Calculations on beta-Mn2V2O7 (C2/m) with r²SCAN yield a maximum local spin moment of 3.975 μB. Experiment gives Mn2V2O7 (alpha, triclinic, P-1) an ordered moment of 5.19 μB (single crystal, for Mn, 4 K, single-crystal neutron diffraction refinement).

Calculations on W2CrN3 (P1) with HSE yield a maximum local spin moment of 2.666 μB.

With WC, we obtain for a two-dimensional crystal of Cl6 Cr1 V1 a maximum local spin moment of 2.650 μB.

With GGA-PBE, we obtain for orthorhombic O8 Ru1 Ta1 Zr2 (Imm2) a maximum local spin moment of 0.775 μB.

With HSE, we obtain for MnFe5Se6 (P-3m1) a maximum local spin moment of 4.114 μB.

With LAK, we obtain for sulfur-site arsenic (site 2 of 2) in trigonal Mg3 S2 Se1 (P3m1) (substituted fraction x = 1/8) a maximum local spin moment of 0.351 μB.

Calculations on the (001) surface of V4GaS8 (F-43m) (9.8 Å film) with GGA-PBEsol yield a maximum local spin moment of 1.393 μB.

With HSEsol, we obtain for orthorhombic Ba2 Cu3 O7 Sm1 (Pmmm) a maximum local spin moment of 4.921 μB.

Calculations on rhombohedral Ba1 Fe2 Hf1 O6 (R3) with RPBE yield a maximum local spin moment of 3.858 μB.

With GGA-PBEsol, we obtain for rhombohedral Cr1 Cu1 S2 (R3m) a maximum local spin moment of 2.816 μB. In experiments on it, the ordered moment is 2.37 μB (for Cr, by neutron diffraction).

Calculations on carbon-site boron (next to 1 Si and 3 Ti) in rhombohedral C2 Si1 Ti1 (R3m) (substituted fraction x = 1/14) with r²SCAN yield a maximum local spin moment of 0.258 μB.

Calculations on a (010)-oriented surface of orthorhombic Al3 Co1 Cu1 Ru1 (Amm2) (4.1 Å thick film) with GGA-PBEsol (remark: doubtful) yield a maximum local spin moment of 0.361 μB.